First-principles data

Task: estimate the PW91 result for antifluorite Mg2Ge (Fm-3m).
Answer: V/N 22.3 Å^3/atom

Q: What does MACE-MPA-0 (machine-learned potential) give for hexagonal SrPd5 (#191)?
A: The V/N is 19.3 Å^3/atom.
In experiments on it, the volume is 18.66 Å³/atom (diffraction).

Task: estimate the PBE result for tetragonal FePd2PtNi4 (#99) (uniaxial [001] strain of +1.5%).
Answer: V/N 12.9 Å^3/atom

Q: What does r²SCAN give for orthorhombic LiPb (#38)?
A: The V/N is 23.6 Å^3/atom.
Experiment gives LiPb (R-3m) a volume of 22.21 Å³/atom (diffraction).

Task: estimate the PBEsol result for rhombohedral Ag2Mg2CO (#160) (-0.8% equibiaxial strain in (0001)).
Answer: V/N 14.7 Å^3/atom

Task: estimate the PBEsol result for thortveitite-type magnesium pyroarsenate (uniaxial [100] strain of -0.8%).
Answer: V/N 11.8 Å^3/atom
Experiment gives unstrained Mg2As2O7 (C2/m) a volume of 11.77 Å³/atom (diffraction).

Task: estimate the r²SCAN+D3(BJ) result for SnPtS4 (P3m1).
Answer: V/N 21.1 Å^3/atom

Q: What does MACE-MPA-0 (machine-learned potential) give for tetragonal CeNi2Ga2 (#139)?
A: The V/N is 17.3 Å^3/atom.

Q: What does GFN1-xTB (tight binding) give for anatase titanium dioxide (#141) (+1% equibiaxial strain in (110))?
A: The V/N is 10.3 Å^3/atom.
Experiment gives unstrained TiO2 (I41/amd) a volume of 11.17 Å³/atom (diffraction).

Task: estimate the PBE result for monoclinic Ru2BSb (#4).
Answer: V/N 15.3 Å^3/atom

Q: What does LDA give for ZrTiO4 (P-4m2)?
A: The V/N is 10.1 Å^3/atom.

Task: estimate the PET-OMAD-S (machine-learned potential) result for cubic NbCoPb (#216).
Answer: V/N 17.9 Å^3/atom